{"formula": "In3GaP2Sb2", "sg": "Amm2", "xc": "DFT (r2SCAN)", "volume [Å³/atom]": 29}
{"formula": "Ag2AuPt", "sg": "No. 166", "case": "+1.2% uniaxial deformation along [0001]", "xc": "DFT (PBEsol)", "volume [Å³/atom]": 16}
{"formula": "Al5CuNi2", "sg": "No. 44", "xc": "DFT (r2SCAN)", "volume [Å³/atom]": 13}
{"formula": "Au2Se", "sg": "No. 164", "xc": "optPBE-vdW", "volume [Å³/atom]": 21}
{"formula": "Pd3CuSr2P4", "sg": "No. 115", "case": "under biaxial strain of +1.5% in the (001) plane", "xc": "DFT (r2SCAN)", "volume [Å³/atom]": 18}
{"formula": "In4AlN4As", "sg": "R3m", "case": "-2.4% uniaxial strain along [0001]", "xc": "DFT (r2SCAN)", "volume [Å³/atom]": 16}
{"formula": "PdNiPt5Si2", "sg": "No. 119", "case": "under biaxial strain of -0.5% in the (001) plane", "xc": "DFT (r2SCAN)", "volume [Å³/atom]": 16}
{"formula": "Al2In4PAs5", "sg": "No. 156", "xc": "DFT (r2SCAN)", "volume [Å³/atom]": 26}
{"formula": "Ba2SnTiO6", "sg": "P4/mmm", "case": "started as P4/mmm", "xc": "DFT (r2SCAN)", "volume [Å³/atom]": 13}
{"formula": "AlZnHf2", "sg": "No. 47", "xc": "DFT (r2SCAN)", "volume [Å³/atom]": 18}
{"formula": "Cu2CdO4", "sg": "I41/a", "case": "-1.5% biaxial strain in the (001) plane", "xc": "DFT (PBEsol)", "volume [Å³/atom]": 10}
{"formula": "Al5Ni2Pt2Ru", "sg": "No. 99", "xc": "PET-OMat-S (machine-learned potential)", "volume [Å³/atom]": 13}
{"formula": "ordered WS1.75Te0.25", "sg": "No. 156", "xc": "r2SCAN+D3(BJ)", "volume [Å³/atom]": 19}
{"formula": "CuAg4Co3", "sg": "No. 10", "case": "under biaxial strain of +1% in the (001) plane", "xc": "DFT (PBEsol)", "volume [Å³/atom]": 14}
{"formula": "Ti2Hf3S5Se5", "sg": "No. 8", "case": "under biaxial strain of -1% in the (010) plane", "xc": "BEEF-vdW", "volume [Å³/atom]": 24}
{"formula": "Al6VTa", "sg": "No. 65", "case": "under biaxial strain of +2% in the (010) plane", "xc": "DFT (PBEsol)", "volume [Å³/atom]": 16}
{"formula": "wurtzite ZnS", "sg": "No. 186", "case": "input structure: wurtzite (B4)", "xc": "DFT (r2SCAN)", "volume [Å³/atom]": 20, "experimental value": "volume 19.81 Å³/atom (diffraction)"}
{"formula": "CoNi3Se4", "sg": "P-43m", "case": "-1% biaxial strain in the (110) plane", "xc": "DFT (r2SCAN)", "volume [Å³/atom]": 18}
{"formula": "TaMoCN", "sg": "P3m1", "case": "+1% biaxial strain in the (0001) plane", "xc": "DFT (PBEsol)", "volume [Å³/atom]": 11}
{"formula": "FeGe2", "sg": "No. 140", "case": "+1% uniaxial deformation along [100]", "xc": "DFT (PBEsol)", "volume [Å³/atom]": 14}
{"formula": "AuGe4", "sg": "No. 68", "case": "under biaxial strain of -1.2% in the (010) plane", "xc": "PET-MAD-S 1.6 (machine-learned potential)", "volume [Å³/atom]": 19}
{"formula": "BaMg2Au3", "sg": "P4/mmm", "xc": "PET-OMat-S (machine-learned potential)", "volume [Å³/atom]": 22}
{"formula": "coronene (C24H12)", "case": "P = 6 GPa", "xc": "PET-MAD-S 1.6+D3(BJ) (machine-learned potential)", "remark": "doubtful: it relaxed to a cell whose proportions differ from the given one's by over 8%", "volume [Å³/atom]": 8, "experimental value": "C24H12 (P21/c) at ambient pressure: volume 9.85 Å³/atom (diffraction)"}
{"formula": "CdGePAs", "sg": "No. 1", "xc": "PET-OMAD-S (machine-learned potential)", "volume [Å³/atom]": 23}